Calculated properties

## In3Sn2 in C2/m
PET-OMAD-S (machine-learned potential) results
remark: doubtful: it relaxed to a cell whose proportions differ from the given one's by over 8%
bulk elastic modulus: 45 GPa

## Ca1 Mg1 S2 (11-20) surface in R-3m, #166, 7.7 Å film
GGA-PBEsol results
nearest-neighbor distance averaged over all atoms: 2.522 Å
separation of the film's two opposite outermost atomic planes: 5.948 Å
smallest interatomic separation: 2.431 Å

## ordered Al0.5Ga0.5Se, free-standing 2D crystal
PBE+D3 results
remark: doubtful: it includes the strain energy of another functional's geometry
mixing energy relative to isostructural GaSe and AlSe sheets: -17.10 meV/atom

## O2 Sr1 Zr1 in R3m, #160
r²SCAN results
remark: doubtful
orientationally averaged effective hole mass (harmonic average): 1.389 m₀

## Ga5AlSb6 in P3m1, neutral Ga vacancy (site 1 of 5), 36-atom cell
r²SCAN results
remark: doubtful
total spin moment per cell: 1.001 Bohr magnetons

## O2 Zr1 in Ccce, #68, under +2% of biaxial strain in the (110) plane
HSE06@PBE results
calculated largest E_g near the Fermi energy: 6.032 eV
calculated energy gap between occupied and unoccupied states: 6.032 eV
experimental value: unstrained O2 Zr1 (P21/c): band gap = 5.5 eV

## 3R-MoSe2, free-standing 2D crystal, 1 layer
rVV10 results
orientationally averaged effective hole mass (harmonic average): 0.667 m₀

## ordered TiSi0.75Ge0.25 in P2/m, #10, neutral silicon vacancy defect (site 2 of 3), 32-atom cell
DFT-LDA results
average DOS within approximately ±0.4 eV of the Fermi level: 0.677 states/eV per atom

## Al1 N3 Sc2 (001) surface in I4/mmm, #139, 13.1 Å film
r²SCAN results
remark: doubtful: it includes the strain energy of another functional's geometry
surface energy γ: 1.08 J/m2

## Li2 O1 in R-3m, #166, nitrogen on the oxygen site, under +2% of biaxial strain in the (111) plane, 25% N
GGA-PBEsol results
calculated largest E_g near the Fermi energy: 3.501 eV
calculated energy gap between occupied and unoccupied states: 0.000 eV
experimental value: undoped Li2 O1 (Fm-3m): band gap = 8.0 eV

## Hf1 S2 Te1 in P21/m, #11, neutral tellurium vacancy defect, 32-atom cell
PBE+D3(BJ) results
average DOS within approximately ±0.4 eV of the Fermi level: 0.072 states/eV per atom

## HfZrTi2O8 in P2
BLYP results
calculated band gap: 2.69 eV

## Au3Cu in P4/mmm, under +1.5% of biaxial strain in the (001) plane
optB88-vdW results
average DOS within approximately ±0.4 eV of the Fermi level: 0.281 states/eV per atom

## W3Mo2 in Fmmm, Nb substituting for W (next to 2 Mo and 6 W), 8.33% Nb
DFT-LDA results
average DOS within approximately ±0.4 eV of the Fermi level: 0.568 states/eV per atom

## Co3 Ge1 Ni1 Si3 in Pm, #6
GGA-PBE results
average DOS within approximately ±0.4 eV of the Fermi level: 0.450 states/eV per atom

## As1 Ga5 N1 P3 in Cm, #8
GGA-PBE results
density: 4.577 g/cm3
nearest-neighbor distance averaged over all atoms: 2.237 Å
lattice parameter a: 12.58 Å
cell length b: 3.803 Å
lattice constant c: 9.284 Å
β angle of the conventional unit cell: 120.0 degrees